Simulation summary

crystal & space group & system & experiment & theory & result \\
\hline
Mg$_{63}$Zn$_8$GeN$_{48}$ & Cm, No. 8 & - & - & r2SCAN & density ρ 3.11 g/cc; formation energy ΔE$_{cp}$ relative to the most competing phases 79 meV/atom; E$_{coh}$ per atom 3.70 eV/atom \\
BiAsO4 & I41/a & - & volume = 12.58 Å³/atom (diffraction) & r2SCAN & mean atomic volume 12.7 A^3/atom \\
Rh$_2$Ir$_2$Cu & R$\bar{3}$m, No. 166 & - & - & r2SCAN & rigidity modulus 149 GPa; Young's modulus E 382 GPa \\
Tl$_6$Cd$_2$Br$_3$Cl$_7$ & Cm, No. 8 & $\mathrm{S_{Cl}}$ & - & the study of a defect (r2SCAN+rVV10, against HSE06's band edges, with one trapped carrier's self-interaction removed) & defect formation energy at mid-gap under the most favorable growth conditions -0.18 eV \\
ScHfCo6B4 & Pmmm & - & - & r2SCAN & enthalpy of formation -0.47 eV/atom \\
Na$_4$P$_2$Se$_6$ & P1, No. 1 & - & - & r2SCAN+rVV10 & mean atomic volume 25.4 A^3/atom \\
BaIrTe$_3$ & Pnma, No. 62 & - & - & r2SCAN & rigidity modulus 14 GPa; Young's modulus E 38 GPa \\
VNiPt & Imm2, No. 44 & - & - & r2SCAN & density ρ 13.15 g/cc; formation energy ΔE$_{cp}$ relative to the most competing phases 27 meV/atom; E$_{coh}$ per atom 5.45 eV/atom; Fermi-level density of states 0.77 per eV per atom \\